First-principles data

formula & space group & system & functional & remark & result & experimental value \\
\hline
Ba$_{2}$CuHgO$_{4}$ & P4/mmm, No. 123 & - & PBEsol & - & volume 18 Å³ per atom & - \\
Ge$_{2}$La$_{3}$N$_{3}$O$_{4}$ & I-4m2, No. 119 & - & SevenNet-0 (machine-learned potential) & without LO-TO splitting & highest zone-center phonon 778 cm⁻¹ & - \\
ordered Al$_{0.75}$In$_{0.25}$N & Cm, No. 8 & +1.5% uniaxial strain along [010] & mBJ & - & electron effective mass 0.30 electron masses & - \\
Cu2ScAlO4 & P-1 & on the lattice of Cu2InAlO4 & SevenNet-0+D3(BJ) (machine-learned potential) & - & shear modulus (Hill average) 57.49 GPa; Young's modulus (Hill average) 149.5 GPa; Poisson's ratio (Hill average) 0.300; longitudinal speed of sound in a polycrystal 6.643 km/s; transverse speed of sound in a polycrystal 3.550 km/s; elastic Debye temperature 516.1 K & - \\
hcp Hf & P6$_{3}$/mmc, No. 194 & - & PBEsol & - & volume 22 Å³ per atom & volume = 22.35 Å³/atom (diffraction) \\
ordered Na$_{0.5}$Li$_{0.5}$MnS$_{2}$ & Pmm2, No. 25 & - & PBE & not the ground state; doubtful & spin polarisation near the Fermi level 63.72 % & - \\
CsF$_{6}$ScTl$_{2}$ & I4/m, No. 87 & at 4 GPa & r2SCAN & - & volume 18 Å³ per atom & - \\
Pb2TiSnO6 & Fm-3m & - & PET-MAD-S 1.6 (machine-learned potential) & - & volume 13 Å³ per atom & - \\
AsCd$_{2}$Cl & R3m, No. 160 & +2.4% biaxial strain in the (0001) plane & PET-OMAD-S (machine-learned potential) & - & lowest optical phonon at the zone centre (negative if imaginary) 29.31 cm⁻¹ & - \\
BrNTa$_{4}$ & P4mm, No. 99 & - & LDA & doubtful: the k-mesh, or the interpolation on it, may be too coarse & density of states within about 0.2 eV of the Fermi level 0.613 states/eV per atom & - \\
I$_{2}$SrTi & P-3m1, No. 164 & on the lattice of SrZrI2 & LDA & - & density of states within about 0.2 eV of the Fermi level 0.884 states/eV per atom; mean Fermi velocity 2.299 10⁵ m/s; spin polarisation near the Fermi level 0.39 %; largest spin moment on one atom 0.228 μB & - \\
rutile IrO$_{2}$ & - & - & PBEsol & - & density of states within about 0.2 eV of the Fermi level 0.468 states/eV per atom; shear modulus (Hill average) 104.8 GPa; Young's modulus (Hill average) 281.5 GPa; elastic constant C11 334.4 GPa; elastic constant C12 280.5 GPa; elastic constant C13 217.2 GPa & - \\
AgCr$_{2}$K$_{3}$O$_{8}$ & P-3m1, No. 164 & +1.12% shear strain between [0001] and [1-100] & PBE & doubtful: the cell may not be fully relaxed & electron effective mass 2.96 electron masses & - \\
CrIP & P-6m2, No. 187 & on the lattice of MoPI & r2SCAN+rVV10 & - & magnetic moment 1.0 μB per atom & - \\
B$_{3}$Ni$_{4}$O$_{10}$Sb & Cm, No. 8 & - & PBE+U & - & magnetic moment 0.0 μB per atom & - \\
InMo$_{3}$Te$_{3}$ & P6$_{3}$/m, No. 176 & +1% uniaxial strain along [11-20] & PBE & - & energy relative to the unstrained cell 0.235 meV/atom; uniaxial stress, positive in tension 0.279 GPa & - \\
PW & I4$_{1}$md, No. 109 & on the lattice of TaP & LDA & - & bulk modulus 188 GPa & - \\
FeMnNiO$_{4}$ & Imma, No. 74 & at 2.5 GPa & PBEsol & - & lattice constant a 5.793 Å; lattice constant b 5.800 Å; lattice constant c 8.104 Å; density 5.695 g/cm³; mean distance to the nearest neighbour 1.903 Å; shortest distance from Fe to its first shell of neighbours 1.872 Å & - \\
ordered Ba$_{0.5}$Sr$_{0.5}$TiO$_{3}$ & Fm-3m, No. 225 & +1.5% uniaxial strain along [111] & PBEsol & doubtful & hole mass (harmonic mean over directions) 1.168 m_e & - \\
CoCu & Imma, No. 74 & - & MEAM (force field) & - & transverse speed of sound in a polycrystal 2.846 km/s; elastic Debye temperature 419.0 K & - \\
CoFe & Cm, No. 8 & +0.8% uniaxial strain along [100] & PBEsol & - & volume 11 Å³ per atom & unstrained CoFe (Pm-3m): volume = 11.66 Å³/atom (diffraction) \\
C$_{3}$NbTaTi & P-3m1, No. 164 & P-3m1 order with 0% unlike pairs & PBE & - & density of states within about 0.4 eV of the Fermi level 0.305 states/eV per atom & - \\
ordered In$_{0.75}$Ga$_{0.25}$P & Amm2, No. 38 & -1.5% biaxial strain in the (001) plane & PBEsol & - & volume 24 Å³ per atom & - \\
In5P2As2Sb & R3m & - & MACE-MPA-0+D3(BJ) (machine-learned potential) & - & shear modulus (Hill average) 20.13 GPa; Young's modulus (Hill average) 54.17 GPa; elastic constant C11 92.38 GPa; elastic constant C12 44.03 GPa; elastic constant C13 38.40 GPa; elastic constant C33 99.02 GPa & - \\